{"formula": "Sn3GeO8", "sg": "C2/m, #12", "xc": "rigid-ion Morse (force field)", "V/N [Å3/atom]": 11}
{"formula": "elemental tin", "sg": "P63/mmc, #194", "experiment": "Sn (I41/amd): volume = 27.06 Å³/atom (298 K, diffraction)", "xc": "GGA-PBE", "V/N [Å3/atom]": 37}
{"formula": "hexagonal cadmium(II) selenide", "case": "+1.2% (0001) biaxial strain", "experiment": "unstrained CdSe (P63mc): volume = 28.05 Å³/atom (diffraction)", "xc": "bond-order (force field)", "V/N [Å3/atom]": 28}
{"formula": "WNiSi", "sg": "Amm2, #38", "xc": "CHGNet 0.3.0 (machine-learned potential)", "V/N [Å3/atom]": 13}
{"formula": "Ta2O5", "sg": "Cm", "experiment": "Ta2O5 (Pmmm): volume = 12.73 Å³/atom (diffraction)", "xc": "LDA", "V/N [Å3/atom]": 13}
{"formula": "LaLuO3", "sg": "Pnma", "xc": "PET-OMat-S (machine-learned potential)", "V/N [Å3/atom]": 15}
{"formula": "yttrium monoaluminate", "sg": "R-3c, #167", "case": "+1.5% (0001) biaxial strain", "experiment": "unstrained YAlO3 (P63/mmc): volume = 12.34 Å³/atom (diffraction)", "xc": "GGA-PBE", "V/N [Å3/atom]": 11}
{"formula": "BaPdCdGa2", "sg": "P4/nmm, #129", "xc": "GGA-PBEsol", "V/N [Å3/atom]": 22}
{"formula": "cobalt difluoride", "sg": "P42/mnm, #136", "case": "-3.6% (001) biaxial strain", "experiment": "unstrained CoF2 (P42/mnm): volume = 11.68 Å³/atom (diffraction)", "xc": "r²SCAN", "V/N [Å3/atom]": 11}
{"formula": "K2PtH4", "sg": "I4/mmm, #139", "case": "uniaxially strained by -1.6% along [100]", "xc": "GGA-PBE", "V/N [Å3/atom]": 19}
{"formula": "Y2PtZn", "sg": "P4/mmm, #123", "xc": "GGA-PBE", "V/N [Å3/atom]": 22}
{"formula": "V6GeSi", "sg": "Pm-3, #200", "case": "uniaxially strained by -2.4% along [001]", "xc": "GGA-PBE", "V/N [Å3/atom]": 13}
{"formula": "Ta2CSi", "sg": "R-3m, #166", "xc": "LAK", "V/N [Å3/atom]": 14}
{"formula": "In5N2As3", "sg": "C2, #5", "case": "-1.5% (001) biaxial strain", "xc": "LDA", "V/N [Å3/atom]": 21}
{"formula": "MgZnTe2", "sg": "P3m1, #156", "xc": "CHGNet 0.3.0 (machine-learned potential)", "V/N [Å3/atom]": 32}
{"formula": "TiTaCo6", "sg": "P4/mmm, #123", "case": "uniaxially strained by +1% along [100]", "xc": "PET-OMat-S (machine-learned potential)", "V/N [Å3/atom]": 12}
{"formula": "cubic gallium mononitride", "case": "under an applied pressure of 4 GPa", "experiment": "GaN (P63mc) at ambient pressure: volume = 11.52 Å³/atom (diffraction)", "xc": "Tersoff (force field)", "V/N [Å3/atom]": 11}
{"formula": "ScGaO3", "sg": "R32, #155", "xc": "GGA-PBEsol", "V/N [Å3/atom]": 11}
{"formula": "B1 potassium fluoride", "experiment": "volume = 19.11 Å³/atom (diffraction)", "xc": "GGA-PBE", "V/N [Å3/atom]": 20}
{"formula": "scandium orthotantalate", "sg": "Pc, #7", "xc": "GGA-PBEsol", "V/N [Å3/atom]": 11}
{"formula": "MgZnO2", "sg": "Pm, #6", "case": "-1% (010) biaxial strain", "xc": "rigid-ion Morse (force field)", "V/N [Å3/atom]": 12}
{"formula": "HfZrN2", "sg": "P4/nmm, #129", "case": "+1% (001) biaxial strain", "xc": "SevenNet-0 (machine-learned potential)", "V/N [Å3/atom]": 12}
{"formula": "LuIn2Bi2As", "sg": "P-6m2, #187", "case": "under an applied pressure of 0.5 GPa", "xc": "PET-MAD-S 1.6 (machine-learned potential)", "V/N [Å3/atom]": 35}
{"formula": "NiAs-type niobium(II) sulfide", "sg": "P63/mmc, #194", "experiment": "volume = 15.42 Å³/atom (diffraction)", "xc": "CHGNet 0.3.0 (machine-learned potential)", "V/N [Å3/atom]": 16}
{"formula": "WVO4", "sg": "Cmmm, #65", "case": "NM calculation", "xc": "GGA-PBE", "V/N [Å3/atom]": 11}
{"formula": "IrNi3CuAl5", "sg": "P4mm", "xc": "r²SCAN", "V/N [Å3/atom]": 12}
{"formula": "Zn3InScO6", "sg": "R3m, #160", "case": "uniaxially strained by +1% along [11-20]", "xc": "r²SCAN", "V/N [Å3/atom]": 13}
{"formula": "cubic perovskite AlBiO3", "sg": "Pm-3m", "case": "at 5 GPa", "xc": "PET-OMat-S+D3(BJ) (machine-learned potential)", "V/N [Å3/atom]": 10}
{"formula": "KLaInTaO6", "sg": "P4mm, #99", "xc": "GGA-PBEsol", "V/N [Å3/atom]": 14}
{"formula": "InGaBi2", "sg": "R3m", "case": "+1.6% biaxial strain in the (0001) plane", "xc": "LAK", "V/N [Å3/atom]": 39}
{"formula": "Pb2ZrNbO6", "sg": "Fm-3m, #225", "xc": "PET-MAD-S 1.6 (machine-learned potential)", "V/N [Å3/atom]": 14}
{"formula": "V2RuFe", "sg": "P4/mmm, #123", "case": "-0.8% (100) biaxial strain", "xc": "CHGNet 0.3.0 (machine-learned potential)", "V/N [Å3/atom]": 13}